Computed values

| Formula | Space group | Case | Method | Remark | Result | measured |
|---|---|---|---|---|---|---|
| Cd3Hg3Se2Te4 | P1 | - | r2SCAN meta-GGA | - | lattice parameter a 4.550 Å; b 7.872 Å; lattice parameter c 12.00 Å | - |
| (110)-oriented Ru2CoSn surface | Fm-3m, no. 225 | 4.3 Å slab | r2SCAN meta-GGA | doubtful: it includes the strain energy of another functional's geometry | specific surface energy 1.59 J/m^2 | - |
| CsAlSO | Imma, no. 74 | - | DFT (PBE) | - | ρ_calc 3.510 g/cc; mean nearest-neighbor separation 2.331 Å; lattice parameter a 5.931 Å; b 7.317 Å; lattice parameter c 9.068 Å; average bond length from O to its 2 closest atoms 1.727 Å | - |
| ScInAl4N6 | Cm, no. 8 | - | DFT-LDA | - | enthalpy of mixing ΔH_mix from the Cm end members InAl2N3 and ScAl2N3 0.913 meV/atom | - |
| Ge2As2Te5 | P-3m1, no. 164 | - | rev-vdW-DF2 | - | lattice parameter a 4.144 Å; lattice parameter c 16.69 Å | a = 4.084, c = 17.01 Å (trigonal) |
| Sn2AsBr | Pmn2_1, no. 31 | 2D slab, 1L nanosheet | rev-vdW-DF2 | - | mean nearest-neighbor separation 2.760 Å; thickness t measured between outermost atomic centres 9.223 Å; lattice parameter a 4.151 Å; b 4.917 Å | - |
| LaI2 | I4/mmm, no. 139 | 2D slab, 2 ML | r2SCAN+rVV10 | - | computed E_gap 0.00 eV | bulk LaI2 (I4/mmm): band gap = 0 eV (metallic, no gap) |
| ordered Cd0.25Zn0.75S | P3m1, no. 156 | - | HSEsol | - | computed largest eigenvalue gap in the neighborhood of the Fermi level 2.512 eV; computed gap between the highest occupied and lowest unoccupied levels 2.512 eV | Cd0.25Zn0.75S (alloy, P63mc): band gap = 3.2 eV (film, optical absorption) |